- tetragonal CuSnPF (#123): WC average volume per atom 17 A^3/atom
- trigonal ordered Hg0.5Zn0.5Se (#156): Stillinger-Weber (force field) c44 18.30 GPa, VRH Poisson's ratio 0.328, aggregate compressional wave velocity VP 3.595 km s⁻¹, transverse sound velocity vt of the polycrystalline aggregate 1.819 km s⁻¹, θD^el 206.8 K
- orthorhombic P2TeO8 (#58): PET-OMAD-S (machine-learned potential) average volume per atom 13 A^3/atom
- cubic BN (boron nitride) (#216), -1% biaxial strain parallel to (001): DFT-PBE min. optical phonon freq. at Γ (imag. as negative) 1041 cm^-1, average high-frequency dielectric constant 4.592 [measured: unstrained BN (F-43m): electronic permittivity 4.5]
- orthorhombic Ni4La2Ba2O11 (#65): PBE+U theoretical lowest unoccupied minus highest occupied band energy on the Brillouin-zone sampling grid (can exceed the band gap, 0 if smaller than 0.1 eV) 0.00 eV
- monoclinic WSnO5 (#6), +1.6% biaxial strain parallel to (001): DFT-PBEsol mean in-plane normal stress in the tension-positive convention 4.138 GPa
- tetragonal TiLa2MgO6 (#123), constrained to the MgLa2SiO6 lattice: DFT-r2SCAN average nearest-neighbor distance 2.026 angstrom, mean distance between the titanium site and the 6 closest atoms 1.892 angstrom
- monoclinic Al3In3Sb3PAs2 (#8), under 0.5 GPa: DFT-PBEsol distance from aluminum to the furthest atom in its first coordination sphere 2.680 angstrom, volume change -0.901 %
- TaVO5 (P21/m), +6.75% shear strain between [100] and [010]: SCAN theoretical band gap 1.7 eV
- orthorhombic PbZrSr2O6 (#38): HSEsol theoretical smallest direct gap 2.667 eV
- orthorhombic ordered Sn0.5Ge0.5Se (#36): rev-vdW-DF2 formation energy -0.3 eV per atom
- trigonal ordered Cd0.5Zn0.5Se (#156): DFT-PBEsol lattice parameter along the a axis 4.126 angstrom, cell parameter along the c axis 6.838 angstrom, density 5.531 g/cm^3, average nearest-neighbor distance 2.492 angstrom, shortest interatomic distance involving Cd 2.598 angstrom